According to DFT (LDA), pyrite-type GeN2 in Pa-3, #205 has a computed smallest direct gap of 2.950 eV.
At the DFT-PBEsol level, KBC in P-6m2, #187 (remark: doubtful: the gap is so narrow that the bands may be crossed or inverted) shows a computed smallest direct gap of 1.063 eV.
According to HSE06+D3(BJ), AlPSiS in P3m1, #156 has a computed smallest direct gap of 2.691 eV and a hole mass (harmonic mean over directions) of 0.445 m_e.
According to DFT-HSE06, Be2Zn3S2Se3 in R3m has a computed smallest direct gap of 3.033 eV and a hole mass (harmonic mean over directions) of 0.395 m_e.
According to DFT-HSE06, Ga4Al2P3As3 in P-4m2, #115 has a computed smallest direct gap of 2.125 eV.
At the AM05 level, Mg2ScTaO6 (magnesium scandium tantalum oxide) in R3, #146 shows a computed smallest direct gap of 4.483 eV.
At the HISS+SOC level, SnSi3CGe3 in Pmm2 shows a computed smallest direct gap of 0.860 eV and a hole mass (harmonic mean over directions) of 0.177 m_e.
At the DFT-HSE06 level, SrO2 (strontium oxide) in Cmcm, #63 (-2% uniaxial strain along [100]) shows a computed smallest direct gap of 4.810 eV.
At the B3PW91 level, MgCdO2 (magnesium cadmium oxide) in Pmmn, #59 shows a computed smallest direct gap of 3.415 eV.
According to CAM-B3LYP, Cu2CdGeS2Se2 in Fmm2, #42 (-3.6% biaxial strain in the (001) plane, other dimensions held) has a computed smallest direct gap of 4.143 eV, an energy relative to the unstrained cell of 28.98 meV/atom and a mean in-plane stress, positive in tension of -6.377 GPa.
At the HSE06@PBE level, cubic CsCdCl3 in Pm-3m (+4.5% biaxial strain in the (001) plane, other dimensions held) shows a computed smallest direct gap of 3.221 eV. In experiments on unstrained CsCdCl3 (P63/mmc), the optical gap is 4.75 eV (optical absorption).
According to r²SCAN+D3(BJ)-ATM, Li3H3I2ClBr3 in Cm, #8 (-0.5% biaxial strain in the (001) plane) has a computed smallest direct gap of 4.494 eV.
At the r²SCAN0 level, InGaZnO4 (indium gallium zinc oxide) in R3m, #160 (+4.5% shear strain between [0001] and [11-20]) shows a computed smallest direct gap of 3.988 eV. In experiments on unstrained InGaZnO4 (R-3m), the band gap is 3.5 eV (single crystal).
At the DFT-HSE06 level, NaLiAu2Pb2Te4 in P2, #3 (-2% uniaxial strain along [100]) shows a computed smallest direct gap of 1.990 eV, an energy relative to the unstrained cell of 1.161 meV/atom and a uniaxial stress, positive in tension of -0.569 GPa.
At the DFT-HSE06 level, LiAgAl2Se4 (lithium silver aluminum selenide) in I-4, #82 shows a computed smallest direct gap of 3.176 eV.
According to r²SCAN+D3(BJ), OBr2 in I41/amd, #141 has a computed smallest direct gap of 0.589 eV.
At the SOGGA11-X level, Ge3Si11 in R3m, #160 (+2.4% uniaxial strain along [1-100]) shows a computed smallest direct gap of 3.348 eV.
According to PBE0, CaZn2As2 (calcium zinc arsenide) in P-3m1, #164 (-2% biaxial strain in the (0001) plane) has a computed smallest direct gap of 2.207 eV.
At the B3PW91 level, In5AlAs2Sb4 in P3m1, #156 (+2% biaxial strain in the (0001) plane, other dimensions held) shows a computed smallest direct gap of 0.420 eV.
At the DFT-r2SCAN level, YSc2In2N5 (yttrium scandium indium nitride) in Cm, #8 (+4.5% biaxial strain in the (001) plane, other dimensions held) shows a computed smallest direct gap of 1.692 eV.
According to GW (G0W0 from r²SCAN), GaAl3Sb4 (gallium aluminum antimonide) in P-43m, #215 has a computed smallest direct gap of 1.421 eV.
According to DFT (LDA), B2PN in I-42d, #122 has a computed smallest direct gap of 2.250 eV.
According to B1WC, Y2ZnTiO6 in R-3 has a computed smallest direct gap of 4.758 eV.
According to HSE12+SOC, In3AlAs2Sb2 in P3m1 (remark: doubtful: the gap is so narrow that the bands may be crossed or inverted) has a computed smallest direct gap of 0.115 eV.